First-principles data

InGaBAs3 (Imm2) was studied in DFT (r2SCAN), where its cell volume per atom equals 21.2 Å^3/atom.
Within EAM (force field), Mo2Al (P-3m1) is found to have a cell volume per atom of 16.7 Å^3/atom.
In the lab, unstrained Bi4O7 (P-1) shows a volume of 15.47 Å³/atom (diffraction). Within SevenNet-l3i5 (machine-learned potential), Bi4O7 (P-1) (-3% biaxial strain in the (100) plane) is found to have a cell volume per atom of 15.4 Å^3/atom.
Within DFT (r2SCAN), Ca4AsP11 (P1) (biaxially strained by -1% in the (100) plane) is found to have a cell volume per atom of 22.1 Å^3/atom.
ZrNb2Pd3Zn6 (Imm2) was studied in HISS, where its cell volume per atom equals 15.4 Å^3/atom.
Within DFT (LDA), InGaAl2P2Sb2 (Pm) is found to have a cell volume per atom of 25.0 Å^3/atom.
ZnCdTe2 (Pmn2_1) was studied in rev-vdW-DF2, where its cell volume per atom equals 32.4 Å^3/atom.
HfPtPdCu (I-4m2) (biaxially strained by +0.8% in the (001) plane) was studied in DFT (r2SCAN), where its cell volume per atom equals 15.5 Å^3/atom.
Within PBE0-1/3, Ag2ZnPbS4 (I-4) is found to have a cell volume per atom of 23.7 Å^3/atom.
ScZn4Al (F-43m) was studied in DFT-PBEsol, where its cell volume per atom equals 15.6 Å^3/atom.
Within DFT (r2SCAN), MgCdHg2Se4 (I-42m) (+1.6% uniaxial deformation along [100]) is found to have a cell volume per atom of 28.6 Å^3/atom.
Rh3Ir (Pm-3m) (+3% uniaxial strain along [001]) was studied in GAM, where its cell volume per atom equals 14.4 Å^3/atom.
ZrAuRh (I4mm) was studied in SevenNet-0 (machine-learned potential), where its cell volume per atom equals 18.0 Å^3/atom.
MgZnSSe (P6_3mc) was studied in DFT (r2SCAN), where its cell volume per atom equals 22.8 Å^3/atom.
Within hybrid DFT (HSE06), Ca2CuS3 (Immm) is found to have a cell volume per atom of 21.0 Å^3/atom.
Within DFT-PBEsol, MgHg5S2Te4 (P3m1) is found to have a cell volume per atom of 31.1 Å^3/atom.
Within r²SCAN+D3(BJ)-ATM, Mg2GeSe4 (Fd-3m) (under 4.5 GPa) is found to have a cell volume per atom of 21.4 Å^3/atom.
BaSr5SSe3Te2 (Cm) (-0.8% uniaxial strain along [100]) was studied in DFT (r2SCAN), where its cell volume per atom equals 33.3 Å^3/atom.
Zr2MoPd (P4/mmm) was studied in hybrid DFT (HSE06), where its cell volume per atom equals 18.4 Å^3/atom.
Within DFT (LDA), BaSrPt (I4mm) is found to have a cell volume per atom of 33.0 Å^3/atom.
MnCoPtNi (Pmmm) was studied in hybrid DFT (HSE06), where its cell volume per atom equals 13.7 Å^3/atom.
Within r²SCAN+D3(BJ), 1T-hafnium disulphide (P-3m1) (under 3 GPa) is found to have a cell volume per atom of 20.7 Å^3/atom.
Within hybrid DFT (HSE06), CsRb4I4Cl (Immm) is found to have a cell volume per atom of 50.0 Å^3/atom.
Within PET-MAD-S 1.6 (machine-learned potential), CsKSe6At2 (R3) is found to have a cell volume per atom of 48.0 Å^3/atom.